Calculated properties

## ordered Cs0.5Rb0.5SnBr3 [P4/mmm], +2% (100) biaxial strain
PBE results
mean atomic volume: 42.4 Å³ per atom

## Na5LiSe6 [P-62m], -1.6% uniaxial strain along [001]
PBEsol results
mean atomic volume: 24.2 Å³ per atom

## Na2SnCl6 [P4/mnc]
MACE-MPA-0 (machine-learned potential) results
mean atomic volume: 28.7 Å³ per atom

## marcasite-type ruthenium diantimonide
PBE results
mean atomic volume: 22.3 Å³ per atom
experiment: volume = 21.05 Å³/atom (diffraction)

## Ag2Cu7InSn2 [P3m1]
PBE results
mean atomic volume: 15.6 Å³ per atom

## C2SiTa [P3m1]
PET-OMAD-S (machine-learned potential) results
mean atomic volume: 12.2 Å³ per atom

## ordered In0.5Ga0.5P0.5Sb0.5 [Pmm2]
PBE+D3(BJ) results
mean atomic volume: 27.3 Å³ per atom

## ordered Cd0.8Hg0.2Te [I-4]
PBEsol results
mean atomic volume: 34.2 Å³ per atom

## C3GeSi4 [Pmm2]
rev-vdW-DF2 results
mean atomic volume: 13.8 Å³ per atom

## ordered In0.5Al0.5P0.5Sb0.5 [Pmm2], under uniaxial strain of -3% in the [001] direction
LDA results
mean atomic volume: 26.1 Å³ per atom

## Li2Nb2O7Sr [I4/mmm], +2% (001) biaxial strain
PET-OMat-S (machine-learned potential) results
mean atomic volume: 12.5 Å³ per atom
experiment: unstrained Li2Nb2O7Sr (I4/mmm): volume = 11.76 Å³/atom (diffraction)

## thallium monoselenide [P63/mmc], -0.5% (0001) biaxial strain
PET-OMAD-S (machine-learned potential) results
mean atomic volume: 31.9 Å³ per atom
experiment: unstrained TlSe (I4/mcm): volume = 28.02 Å³/atom (diffraction)

## ordered AlP0.25Sb0.25As0.5 [I-4]
r²SCAN results
mean atomic volume: 23.7 Å³ per atom

## ordered Mg0.5Cd0.5Se [P3m1]
LDA results
mean atomic volume: 26.9 Å³ per atom

## MgZn2Te3 [P3m1]
PBEsol results
mean atomic volume: 29.7 Å³ per atom

## Cs3CuO [P63/mmc], under uniaxial strain of -0.5% in the [1-100] direction
PBEsol results
mean atomic volume: 36.4 Å³ per atom

## Ga2InN3 [P3m1], under uniaxial strain of +1.2% in the [1-100] direction
PBEsol results
mean atomic volume: 12.8 Å³ per atom

## LuInGa2O6 [Cm]
PBE results
mean atomic volume: 12.9 Å³ per atom

## Ni2Pd [Immm], +1% (010) biaxial strain
MEAM (force field) results
mean atomic volume: 12.5 Å³ per atom

## CoFeNiPt [Pmmm]
PET-OMat-S (machine-learned potential) results
mean atomic volume: 12.4 Å³ per atom

## Nb2Ni2O9Sr [Aea2]
PBE+U results
mean atomic volume: 14.9 Å³ per atom

## rhombohedral BaTiO3 [R3m]
PET-OMAD-S (machine-learned potential) results
mean atomic volume: 12.8 Å³ per atom
experiment: volume = 12.83 Å³/atom (diffraction)

## pyrochlore Hg2Nb2O7
r2SCAN+SOC results
mean atomic volume: 13.1 Å³ per atom

## BaSe [P63/mmc], at 0.5 GPa, started as wurtzite
PET-OMat-S (machine-learned potential) results
mean atomic volume: 44.6 Å³ per atom
experiment: BaSe (Fm-3m) at ambient pressure: volume = 35.94 Å³/atom (diffraction)